Simulation summary

Pb4SnS5 in Immm, orthorhombic was studied in mBJ (remark: doubtful), where its m_e* equals 0.21 m_0.
Within DFT (PBE), L10 FeNi is found to have a lowest zone-center optical phonon frequency (negative if imaginary) of 209.5 cm^-1.
An atomically thin sheet of MgHgCl4 was studied in DFT (PBEsol), where its average nearest-neighbor distance ⟨d_NN⟩ equals 2.538 Å, its thickness t measured between outermost atomic centres equals 3.047 Å, its lattice constant a equals 3.726 Å, its b lattice parameter equals 13.12 Å and its average Hg-site bond length (6 nearest neighbors) equals 2.672 Å.
Sn2CSiO8 in C2, monoclinic (+1% biaxial strain in the (100) plane) was studied in HSE06@PBE, where its calculated bandgap equals 4.19 eV.
Within DFT (PBEsol), CrVP2 in P-3m1, trigonal (on the lattice of CrVAs2) is found to have an average nearest-neighbor distance ⟨d_NN⟩ of 2.480 Å and an average P-site bond length (6 nearest neighbors) of 2.489 Å.
Within r2SCAN meta-GGA, ZrTiNbN3 in Imm2 (-2.25% uniaxial strain along [100], other dimensions held) is found to have a DOS within ~0.2 eV of E_F of 0.389 states/eV per atom.
An atomically thin sheet of TiSSe (+3% uniaxial strain in its plane, at right angles to a shortest lattice vector, other dimensions held) was studied in r2SCAN meta-GGA, where its EA equals 5.52 eV.
Within PET-OMAD-S (machine-learned potential), reidite (ZrSiO4) in I41/a (+2% biaxial strain in the (100) plane) is found to have an E(ε) − E(0) of 8.740 meV per atom and a mean in-plane normal stress in the tension-positive convention of 6.930 GPa.
Ca2AgIn in Amm2, orthorhombic was studied in DFT (PBE) (remark: without LO-TO splitting), where its highest Γ-point phonon frequency equals 172 cm^-1.
Within DFT (PBEsol), Nb2C in Pnma, orthorhombic (+1.6% uniaxial strain along [010]) is found to have a mean atomic volume of 13.8 Å³ per atom.
Within DFT (PBEsol), Si2CGe in Pm, monoclinic (-1.5% biaxial strain in the (001) plane) is found to have a mean atomic volume of 14.5 Å³ per atom.
Within HSE06@PBE, In3TeSeS in Cm, monoclinic (at 4.5 GPa) is found to have a calculated minimum direct band gap of 0.898 eV.
Within DFT (PBE), rock-salt TlBr in Fm-3m is found to have a D_calc of 6.110 g/cm^3, an average nearest-neighbor distance ⟨d_NN⟩ of 3.380 Å, a lattice constant a of 6.761 Å and an average Br-site bond length (6 nearest neighbors) of 3.380 Å. As measured, TlBr (Fm-3m) has a = 6.56 Å (film). As measured, TlBr (Pm-3m) has a density of 7.54 g/cm³ (single crystal, 240 K).
Within DFT-LDA, Cd2SeTe in P3m1, trigonal (-1.5% biaxial strain in the (11-20) plane, other dimensions held) (remark: without LO-TO splitting) is found to have a highest Γ-point phonon frequency of 193 cm^-1.
SrCaHfRuO6 in F-43m, cubic was studied in r2SCAN meta-GGA, where its magnetization M equals 0.20 μ_B/atom.
alpha-B6O (-4.5% uniaxial strain along [0001], other dimensions held) was studied in SCAN, where its m_e* equals 0.34 m_0.
tetragonal BaTiO3 in P4mm (+1% uniaxial strain along [001], other dimensions held) was studied in DFT (PBE) (remark: doubtful), where its m_e* equals 0.66 m_0. As measured, BaTiO3 (P4mm) has an electron mass of 6.5 m_e (n-type).
Within r2SCAN meta-GGA, CaLaFe2O6 in Fm-3m, cubic (remark: doubtful: it includes the strain energy of another functional's geometry) is found to have a heat of formation of -2.52 eV/atom.
TiMoN2 in P4/mmm, tetragonal was studied in SevenNet-l3i5 (machine-learned potential), where its heat of formation equals -0.95 eV/atom.
InZnAs in F-43m was studied in SevenNet-l3i5 (machine-learned potential) (remark: without LO-TO splitting), where its highest Γ-point phonon frequency equals 110 cm^-1.
An atomically thin sheet of SnGeSe2 was studied in SevenNet-l3i5 (machine-learned potential), where its heat of formation equals -0.28 eV/atom.
Within PBE+D3(BJ), WMoS2Se2 in Pm, monoclinic is found to have a mean atomic volume of 18.6 Å³ per atom.
Within DFT (PBE), SnHfSi2O8 in Pmmm, orthorhombic is found to have a heat of formation of -2.35 eV/atom.
Within DFT-LDA, TiFe3Ge8 in C222, orthorhombic is found to have a magnetization M of 0.18 μ_B/atom.